Experimentally, TaNO (P21/c) has a smallest direct gap of 2.67 eV (powder, optical). β-TaNO [P2_1/c, monoclinic] was studied in optB86b-vdW, where its calculated smallest direct gap equals 2.188 eV.